At the SCAN level, InS (space group I4/mcm, #140) (+1.5% strain applied along the [110] axis) shows a theoretical smallest direct gap of 0.477 eV. Experimentally, unstrained InS (Pnnm) has a smallest direct gap of 2.44 eV (single crystal, 300 K, optical measurements).
According to PET-MAD-S 1.6 (machine-learned potential), ordered Ge₀.₅Si₂.₅N₄ (space group Pm, #6) (-1.5% strain applied along the [010] axis) has a volume of 10.6 Å³/atom.
According to PW91, Co2CuIn (space group P3m1) (on the lattice of Co2CuAl) has a magnetic moment of 0.75 μB/atom.
At the rev-vdW-DF2 level, AlB₃N₃As (space group Imm2, #44) shows an electron effective mass of 0.57 m_e.
At the PBE level, MoAl₂ (space group Fm-3m, #225) shows a density of states within about 0.2 eV of the Fermi level of 0.945 states/eV per atom, a mean Fermi velocity of 3.898 10⁵ m/s and a spin polarisation near the Fermi level of -14.84 %.
At the PBEsol level, TiV (space group I41/amd) (on the lattice of TiNb) (remark: doubtful) shows a magnetic moment of 0.27 μB/atom.
At the PBE level, Rb3Bi2 (space group C2/c) shows a formation energy of -0.33 eV/atom.
At the PBE level, CSiO₄ (space group F222, #22) shows a volume of 10.7 Å³/atom.
According to PBE, MoN (space group P6₃/mmc, #194) (remark: doubtful: it includes the strain energy of another functional's geometry) has a formation energy of -0.43 eV/atom. Experimentally, MoN (phase not stated) has a formation enthalpy of -17 kcal/mol.
At the r2SCAN level, ZrTiPd2Sn2 (space group P-4m2) (at 4 GPa) shows a volume of 20.0 Å³/atom.
According to revPBE, TlAlAs₂ (space group P4/mmm, #123) (P = 1.5 GPa) (remark: doubtful) has a density of states within about 0.2 eV of the Fermi level of 0.397 states/eV per atom.
According to PBE+D3(BJ), ZrSnSe₄ (space group P2/m, #10) ((100) in-plane biaxial strain of -1.5%) has a theoretical band gap of 0.00 eV.
At the rVV10 level, SnSeTe (space group P3m1, #156) (keeping the ZrSeTe lattice) shows a density of states within about 0.2 eV of the Fermi level of 0.445 states/eV per atom and a mean Fermi velocity of 6.213 10⁵ m/s.
According to LDA, ordered Sn₀.₅Ge₀.₅Se₀.₂₅S₀.₅Te₀.₂₅ (space group Pm, #6) (-0.8% strain applied along the [001] axis) (remark: doubtful: the k-points may have missed a band edge, or a crossing of bands) has a hole mass (harmonic mean over directions) of 0.401 m_e.
At the PBEsol level, LaY₂N₃ (space group P-3m1, #164) shows an elastic constant C44 of 107.0 GPa, a Poisson's ratio (Hill average) of 0.228, a longitudinal speed of sound in a polycrystal of 6.761 km/s, a transverse speed of sound in a polycrystal of 4.013 km/s and an elastic Debye temperature of 530.7 K.
At the PET-MAD-S 1.6+D3(BJ) (machine-learned potential) level, SnSiO4 (space group P2) (+2% biaxial strain in the (001) plane) shows an energy relative to the unstrained cell of 1.787 meV/atom and a mean in-plane stress, positive in tension of 0.969 GPa.
According to PBEsol, HfRhGe (space group P-62m, #189) ((0001) in-plane biaxial strain of -3%) has a density of states within about 0.2 eV of the Fermi level of 0.499 states/eV per atom, an energy relative to the unstrained cell of 26.19 meV/atom and a mean in-plane stress, positive in tension of -9.488 GPa.
According to PBEsol, PtVSi (space group P6₃/mmc, #194) (+1.5% (0001) biaxial strain, out-of-plane dimension fixed) has a mean distance to the nearest neighbour of 2.524 Å, a shortest distance from Si to its first shell of neighbours of 2.463 Å and a longest distance from Si to its first shell of neighbours of 2.796 Å.
According to LDA, Zr5Nb (space group Pmmm) has a density of states within about 0.2 eV of the Fermi level of 1.357 states/eV per atom.
According to PBE, GaP (space group P6₃mc, #186) (keeping the InP lattice) has a lowest optical phonon at the zone centre (negative if imaginary) of 80.32 cm⁻¹.
At the PBE level, CaSc2SnO6 (space group R-3) (remark: without LO-TO splitting) shows a highest zone-center phonon of 637 cm-1.
At the PBE+D3(BJ) level, ordered ZrS₁.₅Se₀.₅ (space group P3m1, #156) shows a hole mass (harmonic mean over directions) of 0.303 m_e, a shear modulus (Hill average) of 27.39 GPa, a Young's modulus (Hill average) of 66.60 GPa, an elastic constant C11 of 131.2 GPa and an elastic constant C12 of 26.26 GPa.
At the PBEsol level, HgSO₄ (space group F-43m, #216) shows a static dielectric constant of 5.8.
According to PBEsol, Zr2HfS6 (space group I4/mmm) (at 6 GPa) has a density of states within about 0.2 eV of the Fermi level of 0.207 states/eV per atom.
At the revPBE level, ZnGaS₂Cl (space group P2/m, #10) (remark: doubtful: it includes the strain energy of another functional's geometry) shows a formation energy of -0.47 eV/atom.
According to PBEsol, ordered Mg₀.₅Zn₀.₅O (space group R-3m, #166) ((0001) in-plane biaxial strain of -4.5%) has a strain normal to the (0001) plane of 2.858 %.
According to Stillinger-Weber (force field), Cd₃Zn₃S₅Se (space group Cm, #8) has a volume of 22.8 Å³/atom.
According to HSE03, ordered MgS₀.₂₅Se₀.₅Te₀.₂₅ (space group P3m1, #156) has a theoretical band gap of 2.33 eV.
According to MACE-MPA-0 (machine-learned potential), sulvanite Cu₃NbS₄ (space group P-43m, #215) has a volume of 21.4 Å³/atom. When Cu3NbS4 (P-43m) is measured, the volume is 20.80 Å³/atom (294 K, diffraction).
According to SCAN, Pb₇S₄Se₃ (space group R-3m, #166) (R-3m-ordered, unlike-pair fraction 43%) (remark: doubtful: it includes the strain energy of another functional's geometry) has an energy relative to the R-3m order with 29% unlike pairs of -0.111 meV/atom.
At the r2SCAN level, WMoIrPt (space group Pmm2, #25) (+2% strain applied along the [001] axis) (remark: doubtful) shows an energy relative to the unstrained cell of 8.812 meV/atom.
According to LDA, In2SeS (space group P-6m2) has a theoretical smallest direct gap of 0.208 eV.